Simulation summary

## Hf2Ir2CoNiAl2 (P-4m2, no. 115), Au substituting for Ir (AuIr) (site 1 of 2), on 1 of 8 sublattice sites
DFT-r2SCAN results
remark: doubtful
lattice constant a: 4.386 angstrom
c lattice constant: 6.242 angstrom
average nearest-neighbor distance at the 8-coordinate dopant site: 2.737 angstrom
relative change in mean atomic volume: 1.069 %

## chalcopyrite CdGeAs2 (I-42d, no. 122), Mg substituting for Ge (MgGe), 10% Mg-doped
DFT-r2SCAN results
lattice constant a: 5.971 angstrom
c lattice constant: 11.42 angstrom
average nearest-neighbor distance at the 4-coordinate dopant site: 2.572 angstrom
relative change in mean atomic volume: 0.774 %

## KSrBrI2 (Cmcm, no. 63), S substituting for Br (SBr), 16.7% S-doped
DFT-HSE06 results
lattice constant a: 4.770 angstrom
lattice constant b: 15.61 angstrom
c lattice constant: 11.22 angstrom
average nearest-neighbor distance at the 4-coordinate dopant site: 3.193 angstrom
relative change in mean atomic volume: -0.197 %

## ScFe4P2 (P42/mnm, no. 136)
DFT-PBEsol results
lattice constant a: 6.795 angstrom
c lattice constant: 3.518 angstrom
density: 6.752 g/cc
⟨dNN⟩: 2.275 angstrom
closest atom–atom distance: 2.207 angstrom
experimental value: a = 6.962, c = 3.622 Å (Fe4ZrSi2 type)

## Zr4NbC2N3 (Cm, no. 8)
DFT-PBEsol results
lattice constant a: 11.21 angstrom
lattice constant b: 6.475 angstrom
c lattice constant: 13.64 angstrom

## Co2FeAl (Fm-3m, no. 225), Pb substituting for Co (PbCo), on 1 of 16 sublattice sites
DFT-PBEsol results
lattice constant a: 5.710 angstrom
average nearest-neighbor distance at the 8-coordinate dopant site: 2.627 angstrom
relative change in mean atomic volume: 4.516 %

## L21 MnCo2Sn, Ga substituting for Sn (GaSn), 25% Ga-doped
DFT-PBEsol results
lattice constant a: 5.836 angstrom
average nearest-neighbor distance at the 8-coordinate dopant site: 2.455 angstrom
relative change in mean atomic volume: -3.250 %

## Mo2Cr (P-3m1, no. 164)
DFT-r2SCAN results
lattice constant a: 4.315 angstrom
c lattice constant: 2.667 angstrom
density: 9.417 g/cc
⟨dNN⟩: 2.642 angstrom
closest atom–atom distance: 2.642 angstrom

## Mg4LaZn8 (C2/m, no. 12), Cd substituting for Mg (CdMg), on 1 of 8 sublattice sites
DFT-r2SCAN results
lattice constant a: 10.71 angstrom
lattice constant b: 9.336 angstrom
c lattice constant: 5.216 angstrom
average nearest-neighbor distance at the 14-coordinate dopant site: 3.039 angstrom
relative change in mean atomic volume: -0.053 %

## InGa4AlP6 (Pmm2, no. 25)
DFT-r2SCAN results
lattice constant a: 3.904 angstrom
lattice constant b: 3.907 angstrom
c lattice constant: 16.64 angstrom

## Y3Fe2Co6Ni (C2/m, no. 12)
DFT-r2SCAN results
lattice constant a: 8.771 angstrom
lattice constant b: 5.064 angstrom
c lattice constant: 8.539 angstrom

## Ti4AuC2Sb (P-6m2, no. 187)
DFT-r2SCAN results
lattice constant a: 3.147 angstrom
c lattice constant: 13.40 angstrom

## ZrPd7As2 (I4/mmm)
DFT-r2SCAN results
lattice constant a: 4.074 angstrom
c lattice constant: 19.88 angstrom
density: 9.924 g/cc
⟨dNN⟩: 2.591 angstrom
closest atom–atom distance: 2.526 angstrom

## Sc3HfC2Sb2 (P3m1, no. 156), Zr substituting for Sc (ZrSc) (site 2 of 3), on 1 of 12 sublattice sites
DFT-r2SCAN results
lattice constant a: 3.420 angstrom
c lattice constant: 14.05 angstrom
average nearest-neighbor distance at the 3-coordinate dopant site: 2.283 angstrom
relative change in mean atomic volume: -0.091 %

## Pb3Sn2HgTe6 (Pm, no. 6), Bi substituting for Pb (BiPb) (site 2 of 3), on 1 of 6 sublattice sites
DFT-r2SCAN results
lattice constant a: 7.896 angstrom
lattice constant b: 4.509 angstrom
c lattice constant: 11.16 angstrom
average nearest-neighbor distance at the 6-coordinate dopant site: 3.183 angstrom
relative change in mean atomic volume: -0.756 %

## LaCuCdAs2 (P3m1)
DFT-r2SCAN results
lattice constant a: 4.292 angstrom
c lattice constant: 7.292 angstrom

## Sc4HfAl2 (R-3m, no. 166)
DFT-r2SCAN results
lattice constant a: 4.861 angstrom
c lattice constant: 21.97 angstrom
density: 4.569 g/cc
⟨dNN⟩: 2.880 angstrom
closest atom–atom distance: 2.821 angstrom

## Y3Pd2Zn (P4/mmm, no. 123), Co substituting for Pd (CoPd), on 1 of 8 sublattice sites
DFT-r2SCAN results
lattice constant a: 3.521 angstrom
c lattice constant: 10.40 angstrom
average nearest-neighbor distance at the 14-coordinate dopant site: 3.200 angstrom
relative change in mean atomic volume: -1.192 %

## O3-LiTiS2
DFT-r2SCAN results
lattice constant a: 3.465 angstrom
c lattice constant: 18.38 angstrom
experimental value: a = 3.53, c = 18.075 Å (3-layer polytype, powder)

## CaPtAs (Pmc21, no. 26), Ba substituting for Ca (BaCa) (next to 4 As and 6 Pt), on 1 of 8 sublattice sites
DFT-r2SCAN results
lattice constant a: 4.488 angstrom
lattice constant b: 8.652 angstrom
c lattice constant: 6.765 angstrom
average nearest-neighbor distance at the 10-coordinate dopant site: 3.288 angstrom
relative change in mean atomic volume: 2.766 %

## Ti2IrRhCo2Al2 (P-4m2, no. 115)
DFT-r2SCAN results
lattice constant a: 4.227 angstrom
c lattice constant: 5.989 angstrom

## V2MoAl (P42/mmc, no. 131)
DFT-r2SCAN results
lattice constant a: 4.791 angstrom
c lattice constant: 4.945 angstrom

## tau-MnAl (P4/mmm, no. 123), Mg substituting for Mn (MgMn), on 1 of 16 sublattice sites
DFT-r2SCAN results
lattice constant a: 2.724 angstrom
c lattice constant: 3.706 angstrom
average nearest-neighbor distance at the 12-coordinate dopant site: 2.750 angstrom
relative change in mean atomic volume: 2.515 %

## TaZn2Ga4 (I4/mmm, no. 139), Sn substituting for Ga (SnGa), on 1 of 16 sublattice sites
DFT-r2SCAN results
lattice constant a: 5.567 angstrom
c lattice constant: 7.694 angstrom
average nearest-neighbor distance at the 10-coordinate dopant site: 2.843 angstrom
relative change in mean atomic volume: 1.941 %

## PdAu2Cu2Zn2, (001) surface slab, ~12 Å thick, indexed on the ordered crystal's axes
DFT-PBEsol results
lattice constant a: 3.700 angstrom
lattice constant b: 8.520 angstrom
⟨dNN⟩: 2.625 angstrom
distance between the outermost atomic planes: 11.35 angstrom

## V4FeGe3 (C2/c, no. 15), Os substituting for Fe (Os_Fe), on 1 of 4 sublattice sites
DFT-r2SCAN results
remark: doubtful
lattice constant a: 10.64 angstrom
lattice constant b: 9.481 angstrom
c lattice constant: 4.815 angstrom

## Y3Ir2In4 (P-6, no. 174), Au substituting for Ir (AuIr) (next to 3 In and 6 Y), 8.33% Au-doped
DFT-r2SCAN results
lattice constant a: 7.773 angstrom
c lattice constant: 3.897 angstrom
average nearest-neighbor distance at the 9-coordinate dopant site: 3.012 angstrom
relative change in mean atomic volume: 0.478 %

## Nb3Au2 (I4/mmm, no. 139), Mn substituting for Au (MnAu), on 1 of 10 sublattice sites
DFT-PBEsol results
lattice constant a: 3.360 angstrom
c lattice constant: 15.17 angstrom
average nearest-neighbor distance at the 14-coordinate dopant site: 2.977 angstrom
relative change in mean atomic volume: -0.760 %

## VSe (Cmcm, no. 63), Ta substituting for vanadium (Ta_V), on 1 of 16 sublattice sites
DFT-r2SCAN results
lattice constant a: 3.857 angstrom
lattice constant b: 6.364 angstrom
c lattice constant: 6.028 angstrom
average nearest-neighbor distance at the 6-coordinate dopant site: 2.676 angstrom
relative change in mean atomic volume: 0.245 %

## Ga2Al4N3As3 (P3m1, no. 156), Te substituting for As (TeAs) (next to 1 Al and 3 Ga), on 1 of 9 sublattice sites
DFT-r2SCAN results
lattice constant a: 3.586 angstrom
c lattice constant: 17.89 angstrom
average nearest-neighbor distance at the 4-coordinate dopant site: 2.597 angstrom
relative change in mean atomic volume: 2.469 %

## Ru2IrCo (P-6m2, no. 187), Pt substituting for Co (PtCo), 25% Pt-doped
DFT-PBEsol results
lattice constant a: 2.684 angstrom
c lattice constant: 16.82 angstrom
average nearest-neighbor distance at the 12-coordinate dopant site: 2.711 angstrom
relative change in mean atomic volume: 2.142 %

## ScFeGe (P4/nmm), Co substituting for Fe, 1 in 8
DFT-PBEsol results
lattice constant a: 3.775 angstrom
c lattice constant: 6.520 angstrom
average nearest-neighbor distance at the 12-coordinate dopant site: 2.640 angstrom
relative change in mean atomic volume: 0.152 %